DFT (r2SCAN) gives B1 ScN (+2.25% isotropic strain within the (001) plane) a strain energy of 15.45 meV/atom and an avg. in-plane stress (+ = tension) of 9.145 GPa. Experimentally, MoPt2 (Immm) has a volume of 15.06 Å³/atom (diffraction). DFT-PBEsol gives MoPt2 [Immm] a V/N of 14.9 A^3/atom. DFT-PBE gives tetragonal Pt2Si (under 4 GPa) a density of electronic states g(E) within roughly 0.2 eV on either side of the Fermi level of 0.248 states/eV per atom and a Fermi-surface average of v_F of 10.55 10⁵ m/s. Measurements on CoSi (P213) find a highest zone-centre phonon of 420 cm⁻¹ (single crystal, infrared reflectivity). DFT-PBE gives epsilon-CoSi (remark: without LO-TO splitting) a highest Γ-point phonon frequency of 423 1/cm. When unstrained In0.5Ga0.5P (alloy, F-43m) is measured, the band gap is 1.92 eV (298 K, totally disordered alloy, near 1:1 Ga:In). AM05 predicts that CuAu-type In0.5Ga0.5P (+2% biaxial (001) strain at constant perpendicular cell length) has a calculated lowest direct bandgap of 0.755 eV. DFT-PBEsol predicts that cubic B1 Sc3 Tl1 [Pm-3m] has a bulk modulus of 82 GPa. As measured, Ag (cubic, Fm-3m) has a resistivity of 1.59 μΩ cm (293 K). DFT-PBEsol predicts that 4H-Ag [P63/mmc] has a resistivity ρ at 300 K of 1.8 μΩ-cm. When unstrained Re (P63/mmc) is measured, the resistivity is 19.3 μΩ cm (293 K, handbook value). DFT-PBEsol predicts that hexagonal close-packed Re (-1.5% isotropic strain within the (10-10) plane) has a resistivity ρ at 300 K of 13.0 μΩ-cm. DFT (r2SCAN) gives orthorhombic C2 Nb1 W1 [Pmm2] (lattice parameters set to WVC2 values) a density of electronic states g(E) within roughly 0.2 eV on either side of the Fermi level of 0.513 states/eV per atom, a Fermi-surface average of v_F of 4.217 10⁵ m/s, a free-carrier plasma energy averaged over all directions of 5.528 eV and a direction-averaged ρλ of 8.281 10⁻¹⁶ Ω m². In the lab, PbTe (Fm-3m) shows a volume of 33.60 Å³/atom (diffraction). DFT-PBE gives rock-salt PbTe [Fm-3m] a V/N of 35.3 A^3/atom. GW (G0W0@PBE) gives antiperovskite Na3OCl a calculated lowest direct bandgap of 4.159 eV. DFT (r2SCAN) predicts that cubic AlP (under 1 GPa) has an average electron effective mass of 0.32 m_e.